Computed values

compound; symmetry; case; functional; remark; result; experimental value
tetragonal intermetallic Ti2ZrNi; P4/mmm; -; DFT-HSE06; -; volume per atom 16.5 A^3/atom; -
orthorhombic strontium magnesium selenide (SrMgSe4); I222; -; AFQMC; -; E_coh per atom 3.483 eV atom⁻¹; -
SrYCuSe3; Cmcm; -; DFT-PBEsol; -; hole effective mass (harmonic mean over directions) 0.403 m_e; -
trigonal intermetallic AgNiIn3; P3m1; -; r²SCAN+rVV10; -; E_f -0.09 eV atom⁻¹; -
orthorhombic Nb2CSi; Pmn21; -; DFT (LDA); -; density of states N(E) averaged over approximately E_F ± 0.2 eV 0.366 states/eV per atom; -
monoclinic PoTe3Se8; P2/m; -; r²SCAN+D3(BJ); -; volume per atom 28.1 A^3/atom; -
trigonal Cu3FeSi6N6; P-31m; -; DFT (LDA); doubtful: it includes the strain energy of another functional's geometry; E_f 0.58 eV atom⁻¹; -
tetragonal Si7C; P-4m2; biaxial ε_∥ = -2.4%, (110) plane; GFN1-xTB (tight binding); -; "density of states N(E) averaged over approximately E_F ± 0.2 eV 0.035 states/eV per atom; strain energy per atom 10.62 meV/atom; average of the two in-plane principal stresses (tension taken as positive) -3.817 GPa"; -
tetragonal thallium rubidium sulfide (Tl3RbS2); P-4m2; under 0.5 GPa; DFT (LDA); without LO-TO splitting; maximum zone-center phonon frequency (no LO-TO splitting) 195 cm-1; -
Cu2GaAlO4; P-3m1; -; DFT-PBEsol; without LO-TO splitting; maximum zone-center phonon frequency (no LO-TO splitting) 775 cm-1; -
rhombohedral intermetallic MgGa; R-3m; -; DFT-HSE06; -; volume per atom 19.5 A^3/atom; MgGa (I41/a): volume 19.16 Å³/atom (diffraction)
rhombohedral Ga4InAsSb4; R3m; -; r²SCAN+D3(BJ); -; density of states N(E) averaged over approximately E_F ± 0.2 eV 0.032 states/eV per atom; -